Calculated properties

PET-OMAD-S (machine-learned potential) gives half-Heusler MgCuSn a speed of sound (longitudinal, polycrystalline) of 4.438 km/s, a shear sound speed (polycrystalline) of 2.489 km/s and a θD from elastic constants of 307.0 K.

r2SCAN+D3(BJ) predicts that ZrSe2I2 (C2/m, No. 12) (biaxial ε∥ = -1%, (001) plane) has a d_max from Zr to its first coordination shell of 3.047 Å and a relative change in the (001) interplanar spacing of 0.496 %.

MACE-MPA-0 (machine-learned potential) predicts that YPtNi (Imma, No. 74) has an arithmetic mean of the Voigt and Reuss shear moduli of 53.44 GPa, a Hill-averaged Young's modulus of 141.3 GPa, a polycrystalline Poisson's ratio ν (Hill average) of 0.323, a speed of sound (longitudinal, polycrystalline) of 4.308 km/s, a shear sound speed (polycrystalline) of 2.205 km/s and a θD from elastic constants of 284.6 K.

DFT (LDA) predicts that Y2PdAg (P4/mmm) (-1% biaxial strain in the (110) plane) (remark: doubtful) has a N(E) within ~0.2 eV of EF of 0.781 states/eV per atom and an average Fermi velocity of 4.630 10⁵ m/s.

LC-ωPBE gives antifluorite lithium telluride (ε_biax = -1.5% in the (001) plane, all other strains zero) (remark: without LO-TO splitting) an ω_max(Γ) of 337 1/cm.

SevenNet-0 (machine-learned potential) gives MoNiGe (P-6m2) a lowest zone-center optical phonon frequency (negative if imaginary) of -78.81 1/cm.

DFT-HSE06 predicts that zirconium disulfide (ZrS2) (Fd-3m, No. 227) (in the unit cell of TiS2) has a calculated lowest direct bandgap of 0.443 eV.

DFT (LDA) predicts that Cs2RbIrH6 (Fm-3m, No. 225) has an E_form of -0.5 eV/atom.

DFT-r2SCAN predicts that TbMnCoSi2 (I-4m2, No. 119) has a N(E) within ~0.4 eV of EF of 1.047 states/eV per atom, a spin polarisation in the vicinity of the Fermi level of -47.20 % and a maximum spin magnetic moment on a single atom of 5.892 μ_B.

DFT-r2SCAN predicts that Nb3Au2 (I4/mmm, No. 139) (biaxial ε∥ = +2.4%, (001) plane) has a N(E) within ~0.2 eV of EF of 0.632 states/eV per atom, a strain energy per atom of 17.53 meV atom⁻¹ and a ⟨σ∥⟩ (tension positive) of 6.414 GPa.

DFT-PBEsol predicts that La3InO (P4/mmm, No. 123) has a lowest zone-center optical phonon frequency (negative if imaginary) of 68.57 1/cm, a phonon contribution to the basal-plane electrical resistivity at 300 K of 30.46 micro-ohm cm, a c-axis ρe-ph at 300 K of 55.83 micro-ohm cm, an electron-phonon mass enhancement parameter λ of 0.605 and a mean free path of electrons at 300 K of 4.064 nm.

DFT-PBEsol gives rock-salt SrO (Fm-3m) (at 8 GPa) (remark: without LO-TO splitting) an ω_max(Γ) of 250 1/cm. In experiments on SrO (Fm-3m) at ambient pressure, the highest zone-centre phonon is 224 cm⁻¹.